{"formula": "aluminum arsenide (AlAs)", "xc": "PBE", "remark": "without LO-TO splitting", "highest zone-center phonon [cm-1]": 346, "measured": "highest zone-centre phonon = 363 cm⁻¹ (zinc blende, Raman)"}